Computed values

[HSE06@PBE] In₂GaAlN₄ (space group No. 121): calculated band gap Eg = 1.67 eV
[HSE06@PBE] SnGeO₄ (space group No. 65), +1.5% strain applied along the [010] axis: calculated band gap Eg = 2.27 eV
[HSE06@PBE] WGeO₄ (space group No. 52), +1% biaxial strain parallel to (010): calculated band gap Eg = 2.51 eV
[HSE06@PBE] SnZn₂S₃ (space group No. 156): calculated band gap Eg = 1.09 eV
[PBE+D3(BJ)] ZrSnS₂Se₂ (space group No. 8), (100)-plane biaxial strain: +2.4%, cell clamped out of plane: calculated band gap Eg = 0.00 eV
[GGA-PBE] MnFeCoNi (space group No. 25) (remark: not the ground state): calculated band gap Eg = 0.00 eV
[GW (G₀W₀@PBE)] K₂TaNbO₆ (space group No. 225): calculated band gap Eg = 2.74 eV; vs measured: KTa0.5Nb0.5O3 (alloy): band gap = 3.6 eV
[r²SCAN] GaAlAsSb (space group No. 160), -1% biaxial strain parallel to (0001): calculated band gap Eg = 0.71 eV
[GGA-PBEsol] SrFeCO₂ (space group No. 123), (100)-plane biaxial strain: +2.4%, cell clamped out of plane: calculated band gap Eg = 0.00 eV
[optB88-vdW] Ba₃Si (space group No. 193): calculated band gap Eg = 0.00 eV
[GGA-PBEsol] HfSn₃O₈ (space group No. 111), 4 GPa: calculated band gap Eg = 1.87 eV
[GGA-PBE] SiC (space group Amm2), +1% biaxial strain in the (001) plane: calculated band gap Eg = 0.40 eV; vs measured: unstrained SiC (4H, P63mc): band gap = 3.26 eV (indirect)
[HSE] cubic perovskite lead hafnate: calculated band gap Eg = 3.53 eV; vs measured: PbHfO3 (perovskite, Pbam): band gap = 3.4 eV (optical measurement)
[HSE06@PBE] Ga₂AlAs₃ (space group No. 44), +1.6% strain applied along the [010] axis: calculated band gap Eg = 1.25 eV
[GGA-PBEsol] WTaSe₂Te₂ (space group No. 156): calculated band gap Eg = 0.00 eV
[GGA-PBEsol] CoCuAl₂ (space group No. 26): calculated band gap Eg = 0.00 eV
[GW (G₀W₀@LDA)] zinc telluride (ZnTe): calculated band gap Eg = 2.06 eV; vs measured: band gap = 2.3 eV (bulk)
[r²SCAN] SnSi₂Ge₃ (space group No. 8), Cm configuration: calculated band gap Eg = 0.42 eV
[LAK] LuGa₂AlO₆ (space group No. 146): calculated band gap Eg = 4.40 eV
[PBE0@PBE] In₃GaP₄ (space group No. 215), -2.4% strain applied along the [110] axis: calculated band gap Eg = 2.23 eV; vs measured: In0.75Ga0.25P (P63mc): band gap = 1.6 eV (nanostructure, 10 K, photoluminescence assigned to band-to-band emission)
[GGA-PBEsol] tin monosulfide (SnS), two-dimensional crystal, in-plane εxx = εyy = +0.75%: calculated band gap Eg = 1.28 eV
[GGA-PBE] TiSO5 (space group Pnma), -1.6% biaxial strain in the (100) plane: calculated band gap Eg = 2.16 eV
[HSE] BiMn2ScO6 (space group R3), -1.6% biaxial strain in the (0001) plane: calculated band gap Eg = 0.80 eV
[LDA] Ni (space group Fm-3m), +1.5% biaxial strain in the (111) plane: calculated band gap Eg = 0.00 eV; vs measured: unstrained Ni (Fm-3m): band gap = 0 eV (a metal, no gap)